Simulation summary

| Compound | Space group | Method | Remark | Result | lab value |
|---|---|---|---|---|---|
| DySbTe₂Se | R3m, rhombohedral | DFT-HSE06 | 4f levels left out | calculated smallest valence-to-conduction band separation at the same k-point 0.58 eV | - |
| LiNbN2 | Pnma | DFT-HSE06 | - | calculated smallest valence-to-conduction band separation at the same k-point 2.17 eV; bandgap calculated with spin–orbit coupling (SOC) 1.96 eV | - |
| SrGe₂O₅ | Cmce, orthorhombic | DFT-HSE06 | - | calculated smallest valence-to-conduction band separation at the same k-point 4.16 eV; mass per unit volume 5.66 g/cc; formation energy with respect to competing phases 45 meV per atom | - |
| gallium arsenide | - | DFT-HSE06 | - | calculated smallest valence-to-conduction band separation at the same k-point 1.34 eV; bandgap calculated with spin–orbit coupling (SOC) 1.22 eV | band gap 1.43 eV (zincblende), band gap 1.5 eV (0 K) |
| Cu₂YO₄ | C2/c, monoclinic | DFT-r2SCAN | - | calculated smallest valence-to-conduction band separation at the same k-point 0.46 eV | - |
| Sn₆SiO₈ | P6₃mc, hexagonal | DFT-HSE06 | - | calculated smallest valence-to-conduction band separation at the same k-point 2.54 eV; bandgap calculated with spin–orbit coupling (SOC) 2.52 eV | - |
| Li4GeO4 | Cmcm | DFT-HSE06 | - | calculated smallest valence-to-conduction band separation at the same k-point 6.19 eV | - |
| VMgO₃ | R3̄, rhombohedral | DFT-HSE06 | - | calculated smallest valence-to-conduction band separation at the same k-point 3.16 eV; mass per unit volume 4.11 g/cc; formation energy with respect to competing phases 68 meV per atom | - |
| BiGaO3 | R3c | DFT-HSE06 | - | calculated smallest valence-to-conduction band separation at the same k-point 4.57 eV; mass per unit volume 8.89 g/cc; formation energy with respect to competing phases 74 meV per atom | - |
| CaLiP | Pnma, orthorhombic | DFT-HSE06 | - | calculated smallest valence-to-conduction band separation at the same k-point 2.03 eV | - |
| AlCdSbTe | Pmn2₁, orthorhombic | HSE06+D3 | - | calculated smallest valence-to-conduction band separation at the same k-point 2.05 eV; bandgap calculated with spin–orbit coupling (SOC) 1.82 eV; mass per unit volume 5.30 g/cc; formation energy with respect to competing phases 7 meV per atom | - |
| zirconium tungstate | C2/c, monoclinic | DFT-HSE06 | - | calculated smallest valence-to-conduction band separation at the same k-point 5.05 eV | ZrW2O8 (P213): band gap 4.0 eV (powder) |
| La₂Sr₂O₅ | Cc, monoclinic | DFT-HSE06 | - | calculated smallest valence-to-conduction band separation at the same k-point 5.46 eV; mass per unit volume 6.28 g/cc; formation energy with respect to competing phases 102 meV per atom | - |
| ordered Ba₁.₅Sr₀.₅NF | Cm, monoclinic | DFT-HSE06 | - | calculated smallest valence-to-conduction band separation at the same k-point 2.23 eV; bandgap calculated with spin–orbit coupling (SOC) 2.20 eV; mass per unit volume 5.34 g/cc; formation energy with respect to competing phases 21 meV per atom | - |
| ordered SnSe₀.₇₅S₀.₂₅ | R3m, rhombohedral | DFT-HSE06 | - | calculated smallest valence-to-conduction band separation at the same k-point 0.65 eV; bandgap calculated with spin–orbit coupling (SOC) 0.46 eV; mass per unit volume 5.44 g/cc; formation energy with respect to competing phases 48 meV per atom | SnSe0.75S0.25 (alloy, Pnma): band gap 0.94 eV (300 K), band gap 0.99 eV (77 K) |
| In₂Na₂GeSe₆ | Cc, monoclinic | DFT-HSE06 | - | calculated smallest valence-to-conduction band separation at the same k-point 2.37 eV; bandgap calculated with spin–orbit coupling (SOC) 2.28 eV | band gap 2.47 eV (powder, UV-vis-NIR diffuse reflectance), band gap 2.47 eV (monoclinic) |
| Bi₃SbO₇ | P1̄, triclinic | DFT-HSE06 | - | calculated smallest valence-to-conduction band separation at the same k-point 3.59 eV; bandgap calculated with spin–orbit coupling (SOC) 3.24 eV | band gap 2.71 eV (powder, UV-vis diffuse reflectance) |
| Al₂Cd₅Te₈ | I4̄m2, tetragonal | DFT-HSE06 | - | calculated smallest valence-to-conduction band separation at the same k-point 1.97 eV; bandgap calculated with spin–orbit coupling (SOC) 1.69 eV | - |
| TmNaTe₂ | R3̄m, rhombohedral | DFT-HSE06 | 4f levels left out | calculated smallest valence-to-conduction band separation at the same k-point 3.12 eV; bandgap calculated with spin–orbit coupling (SOC) 1.54 eV | - |
| BiCaO₃ | R3, rhombohedral | DFT-HSE06 | - | calculated smallest valence-to-conduction band separation at the same k-point 3.00 eV; bandgap calculated with spin–orbit coupling (SOC) 2.79 eV | - |
| K₂GeSe₃ | P1̄, triclinic | DFT-HSE06 | - | calculated smallest valence-to-conduction band separation at the same k-point 2.80 eV; bandgap calculated with spin–orbit coupling (SOC) 2.67 eV | - |
| BaSBr | Immm | DFT-HSE06 | - | calculated smallest valence-to-conduction band separation at the same k-point 3.45 eV | - |
| Al₅AgS₈ | F4̄3m, cubic | DFT-HSE06 | - | calculated smallest valence-to-conduction band separation at the same k-point 2.40 eV | - |
| Zr₄Sr₄O₁₁ | Pm, monoclinic | r2SCANh | - | calculated smallest valence-to-conduction band separation at the same k-point 0.81 eV; mass per unit volume 5.35 g/cc; formation energy with respect to competing phases 58 meV per atom | - |